Simulation summary

Compound; Symmetry; System; Method; Remark; Result; experiment
Al4InP3Sb2; Cm, no. 8; substitutional tin on the antimony site (Sn_Sb) (site 2 of 2), 1 out of 6; GGA-PBEsol; -; "calculated widest DOS gap near the Fermi level E_F 0.337 eV; calculated energy of the lowest unoccupied state relative to the highest occupied state 0.000 eV"; -
HgZnS2; R3m; neutral Hg-on-Zn antisite, 28-atom cell; HSE06 hybrid DFT; -; "calculated widest DOS gap near the Fermi level E_F 1.320 eV; calculated energy of the lowest unoccupied state relative to the highest occupied state 1.320 eV"; -
ZnTe2V2O10; P-1; neutral O vacancy (site 1 of 5), 30-atom cell; HSEsol; doubtful; calculated widest DOS gap near the Fermi level E_F 2.019 eV; -
In2Ba2O5; P4/mmm, no. 123; substitutional cadmium on the indium site (Cd_In), 1 out of 8; PBEsol0; doubtful; "calculated widest DOS gap near the Fermi level E_F 0.978 eV; total spin moment per cell 0.000 μB; largest atomic spin magnetic moment 0.000 μB"; In2Ba2O5 (Ima2): optical gap 2.94 eV (at an unstated temperature, by diffuse reflectance spectroscopy, on a polycrystal)
Ga2MnS3Te; P1, no. 1; substitutional zinc on the gallium site (Zn_Ga) (site 1 of 2), 1 out of 10; PBE0; doubtful; calculated widest DOS gap near the Fermi level E_F 1.647 eV; -
BaHAt; P4/nmm; neutral Ba vacancy, 24-atom cell; MS1; -; "calculated widest DOS gap near the Fermi level E_F 3.322 eV; calculated energy of the lowest unoccupied state relative to the highest occupied state 0.000 eV"; -
NiSn2F6; -; substitutional platinum on the nickel site (Pt_Ni) in a sheet, 1 out of 4; HSE06 hybrid DFT; -; "calculated widest DOS gap near the Fermi level E_F 3.736 eV; calculated energy of the lowest unoccupied state relative to the highest occupied state 3.736 eV; total spin moment per cell 8 μB; largest atomic spin magnetic moment 1.805 μB"; -
CuSrLiF6; P312, no. 149; -; DD-RSH-CAM; doubtful; calculated widest DOS gap near the Fermi level E_F 9.537 eV; -
HfSe3; P21/m; Mg substituting for Hf, 6.25% Mg; HSE06 hybrid DFT; -; calculated widest DOS gap near the Fermi level E_F 0.721 eV; undoped HfSe3 (ZrSe3 type, P21/m): optical gap 1.02 eV (diffuse reflectance spectroscopy)
wurtzite-derived Mg2PN3; -; substitutional titanium on the magnesium site (Ti_Mg), 1 out of 12; HSE06 hybrid DFT; -; "calculated widest DOS gap near the Fermi level E_F 2.205 eV; calculated energy of the lowest unoccupied state relative to the highest occupied state 2.140 eV; total spin moment per cell 2 μB; largest atomic spin magnetic moment 1.360 μB"; undoped Mg2PN3 (Cmc21): band gap 5.0 eV (powder, diffuse reflectance)
CaZnO2; Pnma; neutral Ca vacancy, 32-atom cell; r²SCAN+D3(BJ)-ATM; -; "calculated widest DOS gap near the Fermi level E_F 2.563 eV; calculated energy of the lowest unoccupied state relative to the highest occupied state 0.000 eV"; -
Ag3Cs3P2; R-3m, no. 166; neutral vacancy on the cesium sublattice (V_Cs) (14-fold site), periodic cell with 32 atoms; r2SCAN meta-GGA; -; "calculated widest DOS gap near the Fermi level E_F 1.758 eV; calculated energy of the lowest unoccupied state relative to the highest occupied state 0.000 eV"; -